Al1 Ge1 O5 Y1 (Pbam, orthorhombic), N_{O} (next to 2 Ge), substitution level 1/20; r2SCAN0; theoretical largest gap near EF 3.455 eV; theoretical ε(lowest unoccupied) − ε(highest occupied) 3.371 eV; total spin moment per cell 1 μ_B; largest atomic spin magnetic moment 0.696 μ_B
Ba2 Ca1 Sn1 Te4 (P2/m, monoclinic), neutral V_{Sn}, cell size N_atoms = 32; hybrid DFT (HSE06); theoretical largest gap near EF 1.938 eV; theoretical ε(lowest unoccupied) − ε(highest occupied) 0.000 eV
perovskite KUO3; HISS (remark: doubtful); theoretical largest gap near EF 5.071 eV
Al1 Ga1 In1 N3 (Cc, monoclinic); MVS; theoretical largest gap near EF 2.484 eV; theoretical ε(lowest unoccupied) − ε(highest occupied) 2.484 eV
C1 Si1 (P3m1, trigonal); MN15; theoretical largest gap near EF 4.181 eV; theoretical ε(lowest unoccupied) − ε(highest occupied) 4.181 eV [measured: C1 Si1 (2H, P63mc): band gap 3.3 eV (298 K, indirect, approximate)]
Cd1 Hg2 S2 Se1 (C2, monoclinic), neutral Hg_{i}, cell size N_atoms = 24; HSE06+D3(BJ); theoretical largest gap near EF 0.975 eV; theoretical ε(lowest unoccupied) − ε(highest occupied) 0.975 eV
S7 Se1 Sn3 Zr1 (P3m1, trigonal); optB88-vdW; theoretical largest gap near EF 0.675 eV; theoretical ε(lowest unoccupied) − ε(highest occupied) 0.675 eV
B1 Mg3 N3 (P4/mmm, tetragonal), Be_{B}, substitution level 1/8; DFT (PBEsol); theoretical largest gap near EF 0.455 eV; theoretical ε(lowest unoccupied) − ε(highest occupied) 0.000 eV
Ag1 Cu1 In2 Se4 (I-42m, tetragonal); r2SCANh; theoretical largest gap near EF 0.587 eV; theoretical ε(lowest unoccupied) − ε(highest occupied) 0.587 eV [measured: Ag1 Cu1 In2 Se4 (alloy, I-42d): band gap 1.14 eV (film, optical absorption)]
Cd4 Ge1 Se6 (Cc, monoclinic); hybrid DFT (HSE06); theoretical largest gap near EF 1.694 eV; theoretical ε(lowest unoccupied) − ε(highest occupied) 1.694 eV [measured: band gap 1.77 eV (single crystal, direct, photocurrent quantum yield spectra)]
RbFeS2 (C2/m), Cl substituting for S (2-fold site), 1 in 20; N12-SX (remark: doubtful); theoretical largest gap near EF 1.726 eV; theoretical ε(lowest unoccupied) − ε(highest occupied) 1.726 eV
β-BeO, Rh_{Be}, substitution level 1/16; hybrid DFT (HSE06); theoretical largest gap near EF 3.333 eV; theoretical ε(lowest unoccupied) − ε(highest occupied) 3.333 eV; total spin moment per cell 3 μ_B [measured: undoped BeO (wurtzite, P63mc): band gap 10.6 eV]
ordered CdS0.375Se0.625 (P3m1, trigonal), neutral V_{Cd} (site 1 of 8), cell size N_atoms = 48; HSEsol (remark: doubtful: a hybrid seldom loses a moment, so this one has probably kept a false state from its start); theoretical largest gap near EF 1.229 eV; theoretical ε(lowest unoccupied) − ε(highest occupied) 0.000 eV; total spin moment per cell 0.013 μ_B; largest atomic spin magnetic moment 0.078 μ_B
MgIn2SnO6 (R3), neutral Sn vacancy, 40-atom cell; SCAN; theoretical largest gap near EF 1.419 eV; theoretical ε(lowest unoccupied) − ε(highest occupied) 0.000 eV
Ag2 Cr3 S8 Ta1 (R-3m, rhombohedral), neutral V_{S} (next to 1 Ag and 3 Cr), cell size N_atoms = 28; HSEsol; theoretical largest gap near EF 0.978 eV; theoretical ε(lowest unoccupied) − ε(highest occupied) 0.978 eV; total spin moment per cell 18 μ_B; largest atomic spin magnetic moment 3.033 μ_B
Sb4 Te3 (R-3m, rhombohedral), S_{Te} (3-fold site), 16.7% S-doped; B3LYP; theoretical largest gap near EF 0.496 eV; theoretical ε(lowest unoccupied) − ε(highest occupied) 0.496 eV